Calculations on CaMg2PAs (space group P3m1) with r²SCAN yield a lattice constant a of 4.287 Å, a lattice constant c of 7.037 Å, a density of 2.885 g/cm³ and a mean distance to the nearest neighbour of 2.689 Å.
Calculations on Mg4Zn3In (space group P4/mmm, tetragonal) with r²SCAN yield a density of states within about 0.2 eV of the Fermi level of 0.309 states/eV per atom.
With GGA-PBEsol, we obtain for Cs2La2ZnCdTe6 (space group Amm2, orthorhombic) (remark: doubtful) a mean electron effective mass of 0.34 electron masses.
With SG4, we obtain for SrBiAsO6 (space group P312) a static dielectric constant of 12.
With r²SCAN, we obtain for HgF2 (space group Pnma, orthorhombic) (+3% uniaxial strain along [100]) a volume of 13 Å³ per atom. In experiments on unstrained HgF2 (Fm-3m), the volume is 14.17 Å³/atom (diffraction).
Calculations on NbCo4Al (space group F-43m, cubic) with GGA-PBEsol yield a volume of 12 Å³ per atom.
With PET-OMat-S (machine-learned potential), we obtain for TaV2MoP4 (space group Pmm2, orthorhombic) a formation energy of -0.8 eV per atom.
Calculations on cristobalite-type GeO2 (space group P4_12_12, tetragonal) (+1.5% uniaxial strain along [100]) with HISS yield a calculated smallest direct gap of 6.811 eV, an energy relative to the unstrained cell of 0.498 meV/atom and a uniaxial stress, positive in tension of 0.753 GPa. In the lab, unstrained GeO2 (rutile, P42/mnm) shows an optical gap of 5.35 eV (direct-allowed transition).
With vdW-DF3-opt1, we obtain for CdZn3S2Se2 (space group Amm2) a calculated band gap of 1.1 eV.
With r2SCAN+SOC, we obtain for In2GaNAs2 (space group P3m1, trigonal) a volume of 22 Å³ per atom.
Calculations on TiRuNiAl (space group F-43m) (on the lattice of TiFeNiAl) with GGA-PBEsol yield a density of states within about 0.2 eV of the Fermi level of 0.692 states/eV per atom, a mean Fermi velocity of 3.447 10⁵ m/s and a largest spin moment on one atom of 0.000 μB.
Calculations on YAlCO (space group R-3m) with r²SCAN yield a mean electron effective mass of 0.39 electron masses.